Zr4RhCu (Cmmm) by optB86b-vdW → calculated band gap 0.00 eV
HSY (P-6m2), (11-20) plane strained biaxially by +1.6%, remaining dimensions unchanged by DFT (r2SCAN) → calculated band gap 2.27 eV
AgMgZr (P4/nmm) by r2SCAN+SOC → calculated band gap 0.00 eV
2H-AlP by r2SCAN0 → calculated band gap 3.58 eV; vs experimental value: AlP (F-43m): band gap = 2.45 eV (300 K, indirect)
Mo5Pt (Cmmm), lattice fixed to that of V5Pt by HISS → calculated band gap 0.00 eV
MgN2Zr (R-3m) by hybrid DFT (HSE06) → calculated band gap 2.05 eV
CuKNa2O2 (I4/mmm) by hybrid DFT (HSE06) → calculated band gap 3.28 eV
RuPtAl2 (P4/mmm) by hybrid DFT (HSE06) → calculated band gap 0.00 eV
Pb5S4Te (R-3m), +1% biaxial strain in the (11-20) plane by DFT-PBEsol → calculated band gap 0.25 eV
LaNiRuSi2 (I-4m2) by DFT-PBEsol → calculated band gap 0.00 eV
MgSb2Zn2 (C2/m) by hybrid DFT (HSE06) → calculated band gap 0.00 eV
CP2Zn (C2/m) by hybrid DFT (HSE06) → calculated band gap 0.00 eV
Ga3S2Se (P-1) by rVV10 (remark: doubtful: it relaxed to a cell whose proportions differ from the given one's by over 8%) → calculated band gap 0.75 eV
C2Cr2Sr (I4/mmm), +0.5% biaxial strain parallel to (001) by DFT (r2SCAN) → calculated band gap 0.00 eV
Ge2Rh2Sr (I4/mmm) by LAK → calculated band gap 0.00 eV
Ag2GaSrZn (Imm2) by hybrid DFT (HSE06) → calculated band gap 0.00 eV
AuCuPd4Sn2 (Amm2) by SOGGA → calculated band gap 0.00 eV
MgPb3S2Se2 (R-3m) by hybrid DFT (HSE06) → calculated band gap 0.66 eV
hexagonal GaP, (11-20) plane strained biaxially by +1.5%, remaining dimensions unchanged by DFT (LDA) → calculated band gap 1.20 eV; vs experimental value: GaP (P63mc): band gap = 2.19 eV (nanostructure, film, 10 K, photoluminescence excitation)
Na2LaBiTeS3 (Pm), +1% uniaxial strain along [001], other dimensions held by DFT (LDA) → calculated band gap 1.69 eV
TiSi3O8 (Cmmm) by DD-r2SCANH → calculated band gap 4.39 eV
stannite Cu2GeHgS4 (I-42m), shear strain of +1.12% between the [001] and [110] directions by hybrid DFT (HSE06) → calculated band gap 1.12 eV; vs experimental value: unstrained Cu2GeHgS4 (high-temperature orthorhombic, Pmn21): band gap = 1.6 eV
CsO (Immm) by HSE06@PBE → calculated band gap 3.44 eV
rutile GeO2 (P42/mnm), under uniaxial strain of +0.8% in the [001] direction by evGW@r2SCAN → calculated band gap 4.75 eV; vs experimental value: unstrained GeO2 (rutile, P42/mnm): band gap = 4.68 eV (10 K, optical absorption)
MoRhTaTi (P4mm) by hybrid DFT (HSE06) → calculated band gap 0.00 eV
Au2K (Imma) by hybrid DFT (HSE06) → calculated band gap 0.00 eV
ordered Ti0.5Zr0.5SnSb (P4mm) by PBEsol+DMFT → calculated band gap 0.00 eV
MgNa2Se4Si (I-42m), lattice fixed to that of Na2CdSiSe4 by DFT (r2SCAN) → calculated band gap 2.69 eV
ordered BeS0.2Te0.8 (R3m) by r2SCAN0 → calculated band gap 3.30 eV
AgAuRhSc (Pmmm) by HSEsol → calculated band gap 0.00 eV
Ba2O4Si (Fddd) by r2SCANh → calculated band gap 5.45 eV
HfNb2Se5Te (Cm) by hybrid DFT (HSE06) → calculated band gap 0.00 eV